formula  space group  case  theory  remark  result  measured
MgO2Sn  P4mm  under 2 GPa  PBE+D3(BJ)  -  lattice parameter a 3.844 Å; ρ 4.592 g/cm3; mean nearest-neighbour distance 2.049 Å; minimum first-shell distance around O 1.996 Å; longest center-to-vertex distance in the O coordination polyhedron 2.208 Å; ΔV/V0 -7.441 %  -
In3Ag5  Pm  -  PBE  -  cell volume per atom 20.4 Å³/atom  -
SrCaFeBiO6  F-43m  -  vdW-DF-cx  -  net magnetization 0.29 Bohr magnetons per atom  -
AlHO2  Pnnm  -  PBE+D3(BJ)  -  cell volume per atom 7.0 Å³/atom  AlHO2 (Pnma): volume = 7.38 Å³/atom (diffraction)
MoP  Fm-3m  -  vdW-DF-cx  -  heat of formation -0.03 eV atom⁻¹  -
GeLi8O8Si  Amm2  -0.5% uniaxial strain parallel to [010]  PBE  -  cell volume per atom 9.5 Å³/atom  -
Cd2Hg2SSeTe2  Pmm2  (010) in-plane biaxial strain of -0.75%  PBEsol  -  strain energy per atom 0.874 meV/atom; average in-plane stress (σxx + σyy)/2 (tensile > 0) -0.556 GPa  -
Ta2H  C2/m  -  vdW-DF-cx  doubtful: it includes the strain energy of another functional's geometry  heat of formation -0.14 eV atom⁻¹  Ta2H (phase not stated): formation enthalpy = -32.6 kJ/mol (single crystal, 298 K)
ZnGeSi2O7  C2  -  LDA  -  mh* (harmonic average over directions) 2.019 m₀  -
3C-CSi  F-43m  -  PET-MAD-S 1.6 (machine-learned potential)  -  heat of formation -0.34 eV atom⁻¹  formation enthalpy = -65.3 kJ/mol (cubic, beta, 298.15 K)
CSi2  P3m1  -  PBE  -  cell volume per atom 12.9 Å³/atom  -
InAuO  Cmme  at 6 GPa  PBEsol  -  average DOS within approximately ±0.2 eV of the Fermi level 0.119 states/eV per atom  -
IrO8Ru2Ta  Imm2  under 10 GPa  r2SCAN  -  average DOS within approximately ±0.4 eV of the Fermi level 0.442 states/eV per atom  -
Al2O3  Pnnm  -  PBE  -  frequency of the lowest Γ-point optical mode (negative values denote imaginary frequencies) 56.55 cm^-1; ⟨ε∞⟩ 2.536; zero-frequency electronic refractive index (directional average) 1.593  Al2O3 (phase not stated): electronic permittivity = 3.1 (square of refractive index); Al2O3 (sapphire, R-3c): refractive index = 1.76 (birefringent)
AlBaGe  P-6m2  (0001) in-plane biaxial strain of +0.75%  PBE  -  ε⊥ (normal to the (0001) plane) -0.431 %  -
Co2Cu3  R-3m  (0001) in-plane biaxial strain of +3%  MACE-MPA-0 (machine-learned potential)  -  strain energy per atom 21.29 meV/atom; average in-plane stress (σxx + σyy)/2 (tensile > 0) 9.148 GPa  -